Simulation summary

[DFT (PBEsol)] Cd₂SiTe₄ (I4̄2m), constrained to the Hg₂SiTe₄ lattice: mean nearest-neighbour distance = 2.608 Å, mean distance between the cadmium site and the 4 closest atoms = 2.812 Å
[HSE06+D3] C9H8ClNO3 (P-1), at 1.5 GPa (remark: doubtful): harmonic average of the effective mass of holes over crystal directions = 4.575 m_e
[HSE06+D3] AsS (C2/c): mean atomic volume = 27.0 Å³/atom [measured: volume 25.08 Å³/atom (diffraction)]
[hybrid DFT (HSE06)] cubic perovskite CaRuO₃: D(E) averaged from about 0.2 eV below to about 0.2 eV above EF = 0.153 states/eV per atom, spin polarisation of the electronic states near the Fermi level = -99.88 %, maximum local spin moment = 1.247 μB
[DFT (r2SCAN)] V₂Co (I4/mcm): mean atomic volume = 12.4 Å³/atom
[optB86b-vdW] Ta₂Mn₃Al (P4/mmm), (110) in-plane biaxial strain of -3.6%: mean atomic volume = 13.0 Å³/atom
[DFT (r2SCAN)] NaAgMnTe₂ (Cm), pressure: 1.5 GPa: harmonic average of the effective mass of holes over crystal directions = 0.364 m_e, maximum local spin moment = 4.328 μB
[DFT (r2SCAN)] ScB4N5 (Imm2): median optical transition energy = 7.715 eV
[r2SCAN+SOC] V₅RuGe₂ (P4̄m2), -2.4% uniaxial deformation along [100], cell otherwise fixed: D(E) averaged from about 0.2 eV below to about 0.2 eV above EF = 0.508 states/eV per atom, E(ε) − E(0) = 9.815 meV/atom, tension-positive uniaxial stress = -10.31 GPa
[r2SCAN+rVV10] MnNiSeS (Pmm2), +1% uniaxial strain along [010]: D(E) averaged from about 0.2 eV below to about 0.2 eV above EF = 0.483 states/eV per atom, Fermi-surface average of vF = 3.384 10⁵ m/s, E(ε) − E(0) = 0.708 meV/atom, tension-positive uniaxial stress = 1.369 GPa
[PBEsol+DMFT] Mn₂CoPt₂Pd₃ (Amm2), pressure: 5 GPa: theoretical E_gap = 0.00 eV
[DFT (r2SCAN)] Mg₂Ir₂Ga₃ (C2/m): unit cell dimension a = 9.492 Å, cell length b = 3.872 Å, cell length c = 6.883 Å, ρ = 9.042 g/cm3, mean nearest-neighbour distance = 2.563 Å, lattice parameter β (conventional cell) = 111.2 degrees
[DFT (PBEsol)] Hf₂Rh₂Zn (Immm), constrained to the Hf₂Co₂Zn lattice: R(589 nm) = 54.23 %, refractive index at 589 nm = 2.469, Im(ñ) at 589 nm = 3.089, refractive index at 193 nm = 1.547, Im(ñ) at 193 nm = 2.085
[DFT-LDA] C4H8N10O8 (P-1), -0.8% biaxial strain in the (010) plane (remark: doubtful): harmonic average of the effective mass of holes over crystal directions = 6.411 m_e
[DFT-LDA] Pb₅Se₂I₆ (C2/m) (remark: doubtful): harmonic average of the effective mass of holes over crystal directions = 1.495 m_e
[MACE-MPA-0 (machine-learned potential)] Co7Ga3 (C2/m): enthalpy of formation = -0.12 eV per atom